Calculations on the (0001) surface of trigonal Te (P3121) (11.9 Å film) with RPBE+D3 yield a calculated band-gap energy of 0.00 eV. In the lab, bulk Te (P3121) shows a band gap of 0.33 eV.
With PBE+D3(BJ), we obtain for W_Nb[0] (site 1 of 2) in trigonal Nb2SSe7W2 (#156) (48-atom cell) an avg. 1NN radial relaxation around the defect (+ outward, − inward) of -0.040 Å and a maximum atomic displacement in the host lattice of 0.073 Å.
Calculations on the (100) surface of TiWO5 (Pmn21) (9.5 Å film) with vdW-DF-C09 yield an E_vac − E_VBM of 6.42 eV.
Calculations on a free-standing 2D crystal of rhombohedral NbSe2 (#166) (2 layers) with optB88-vdW yield a calculated band-gap energy of 0.00 eV. Experiment gives bulk NbSe2 (trigonal prismatic polymorph) a band gap of 0 eV (a metal, no gap).
With r²SCAN, we obtain for the (110) half-Heusler AsLiMg surface (8.8 Å film) a surface formation energy of 0.75 J/m2.
With PBE+D3(BJ), we obtain for a free-standing 2D crystal of rhombohedral BrPZn2 (#160) (2 layers) a mean distance to the closest neighbouring atom of 2.364 Å, a height difference Δz between the highest and lowest atoms of 10.45 Å and an average spacing between neighboring layers of 6.815 Å.
With LDA+SOC, we obtain for the (001) rock-salt SnTe surface (15.7 Å film) (remark: doubtful: it includes the strain energy of another functional's geometry) a surface formation energy of 0.32 J/m2.
Calculations on Ge_Si[0] (next to 3 Ge and 1 Si) in monoclinic GeSi (#8) (36-atom cell) with GGA-PBEsol yield an avg. 1NN radial relaxation around the defect (+ outward, − inward) of 0.038 Å and a maximum atomic displacement in the host lattice of 0.041 Å.
With LDA, we obtain for the (010) monoclinic GaN2OP surface (#8) (17.6 Å film) a calculated smallest valence-to-conduction band gap at the same k-point of 3.068 eV.
Calculations on V_Ag[0] in anti-CdI2-type Ag2F (27-atom cell, Ag-rich) with GGA-PBEsol yield an energy of formation of 0.70 eV.
With SCAN, we obtain for V_S[0] (site 2 of 3) in monoclinic S5Se3Sn4 (#8) (24-atom cell, from the pure elements) (remark: doubtful: it includes the strain energy of another functional's geometry) an energy of formation of 1.76 eV.
Calculations on Ga_Zn in stannite-type Cu2S4SnZn (1 in 4) with GGA-PBEsol yield a calculated E_LUMO − E_HOMO of 0.000 eV.
With GLLB-SC, we obtain for monoclinic MoSe3TeW (#10) a hole eff. mass (directional harmonic avg.) of 1.132 mₑ.
With GGA-PBEsol, we obtain for Sn_Bi in half-Heusler BiCuMg (#216) (1 in 8) an electronic density of states near the Fermi level (within about 0.4 eV) of 0.179 states/eV per atom.
Calculations on rhombohedral HgS2Ta (#166) with PET-MAD-S 1.6 (machine-learned potential) yield a volume per atom of 22.7 Å3/atom.
With GGA-PBE, we obtain for a neutral O vacancy in MgNiO2 (R-3m) (28-atom cell) a total spin moment per cell of 12 Bohr magnetons and a maximum spin magnetic moment on a single atom of 1.542 Bohr magnetons.